Calculated properties

HfO2 (Pca21) by r²SCAN (remark: doubtful: it includes the strain energy of another functional's geometry) → formation energy -3.8 eV per atom; vs experimental value: HfO2 (phase not stated): formation enthalpy -271.5 kcal/mol (298 K)
orthorhombic V<sub>3</sub>Mn<sub>3</sub>Sn<sub>2</sub> (Amm2, #38), biaxial ε<sub>∥</sub> = +1.6%, (001) plane by r²SCAN (remark: doubtful) → magnetic moment 0.6 μB per atom
tetragonal ordered Sn<sub>0.5</sub>Ge<sub>0.5</sub>C<sub>7</sub> (P-4m2, #115) by GGA-PBE → static dielectric constant 8
HfNbV2O8 (P2), no spin by optB86b-vdW (remark: doubtful) → density of states within about 0.4 eV of the Fermi level 0.783 states/eV per atom
Sn3Si4C5Ge2 (Cm) by GGA-PBEsol → volume 15 Å³ per atom
rhombohedral AlAs (R-3m, #166) by r²SCAN → volume 18 Å³ per atom; vs experimental value: AlAs (F-43m): volume 22.67 Å³/atom (diffraction)
ordered Mo<sub>0.5</sub>W<sub>0.5</sub>Te<sub>2</sub>, ultrathin sheet by r²SCAN → computed smallest direct gap 1.300 eV
cubic perovskite BaZrO<sub>3</sub>, biaxial ε<sub>∥</sub> = +2%, (111) plane by GGA-PBEsol → computed smallest direct gap 3.064 eV; vs experimental value: unstrained BaZrO3 (cubic perovskite, Pm-3m): smallest direct gap 4.89 eV (UV-visible transmittance)
MgHg2Zn3Se6 (P31m) by PET-OMat-S+D3(BJ) (machine-learned potential) → shear modulus (Hill average) 19.04 GPa, Young's modulus (Hill average) 51.07 GPa, elastic constant C11 76.29 GPa, elastic constant C12 41.92 GPa, elastic constant C13 36.56 GPa, elastic constant C33 102.9 GPa
tetragonal NiPt (P4/mmm, #123), lattice fixed to that of NiFe by r²SCAN (remark: doubtful) → shear modulus (Hill average) 182.5 GPa, Young's modulus (Hill average) 489.2 GPa, elastic constant C11 928.2 GPa, elastic constant C12 306.0 GPa, elastic constant C13 398.1 GPa, elastic constant C33 599.1 GPa
rhombohedral PtCo<sub>5</sub>Al<sub>2</sub> (R-3m, #166) by PET-OMat-S (machine-learned potential) (remark: without LO-TO splitting) → highest zone-center phonon 328 cm⁻¹
monoclinic In<sub>2</sub>SbAsSeTe<sub>5</sub> (Pm, #6), biaxial ε<sub>∥</sub> = +2%, (001) plane by r2SCAN+D3(BJ) (remark: doubtful) → density of states within about 0.2 eV of the Fermi level 0.204 states/eV per atom
ScNb3 (P2/m), -1% uniaxial strain along [100] by GGA-PBEsol (remark: doubtful) → energy relative to the unstrained cell 0.244 meV/atom
monoclinic Pd<sub>2</sub>MnNiO<sub>4</sub> (C2/m, #12) by GGA-PBE → formation energy -1.0 eV per atom
LaBiTi2O6 (P3m1), at 2.5 GPa by GGA-PBE → volume 14 Å³ per atom
tetragonal ZnCu<sub>2</sub>SnO<sub>4</sub> (P4mm, #99), at 6 GPa by DFT-LDA → density of states within about 0.2 eV of the Fermi level 0.368 states/eV per atom
orthorhombic ordered Ge<sub>0.5</sub>Si<sub>0.5</sub>O<sub>2</sub> (Cmmm, #65), under uniaxial strain of +2% in the [010] direction by r2SCAN0 (remark: doubtful: it includes the strain energy of another functional's geometry) → energy relative to the unstrained cell 11.80 meV/atom
orthorhombic ZnSb, under uniaxial strain of -2% in the [100] direction by MACE-MPA-0+D3(BJ) (machine-learned potential) (remark: without LO-TO splitting) → highest zone-center phonon 198 cm⁻¹; vs experimental value: unstrained ZnSb (orthorhombic, Pbca): highest zone-centre phonon 195 cm⁻¹ (single crystal, infrared reflectivity)
Ge7C (P3m1) by revTPSS (remark: doubtful: it includes the strain energy of another functional's geometry) → formation energy 0.3 eV per atom
L12 Pt<sub>3</sub>Zn, +3% strain along the [001] axis, no transverse cell relaxation by GGA-PBEsol → density of states within about 0.2 eV of the Fermi level 0.945 states/eV per atom, energy relative to the unstrained cell 11.82 meV/atom, uniaxial stress, positive in tension 8.602 GPa
tetragonal Nd<sub>2</sub>CuO<sub>4</sub> (I4/mmm, #139), (001)-plane biaxial strain: +1.5%, cell clamped out of plane by GGA-PBEsol → density of states within about 0.2 eV of the Fermi level 1.693 states/eV per atom, spin polarisation near the Fermi level 95.29 %, largest spin moment on one atom 2.765 μB, energy relative to the unstrained cell 7.783 meV/atom, mean in-plane stress, positive in tension 6.311 GPa; vs experimental value: unstrained Nd2CuO4 (I4/mmm): ordered moment 1.3 μB (for Nd, 0.4 K, neutron diffraction)
Hg6Si2O7, sheet, +2.4% uniaxial strain along a shortest lattice vector, other dimensions held by DFT-LDA → ionization energy 5.0 eV
monoclinic LiFeS<sub>2</sub>O<sub>8</sub> (C2/m, #12), (100)-plane biaxial strain: +1.5%, cell clamped out of plane by PBE+U → magnetic moment 0.4 μB per atom
trigonal PdInSn<sub>2</sub> (P-3m1, #164), biaxial ε<sub>∥</sub> = +2.4%, (10-10) plane by AM05 → density of states within about 0.2 eV of the Fermi level 0.400 states/eV per atom, mean Fermi velocity 7.709 10⁵ m/s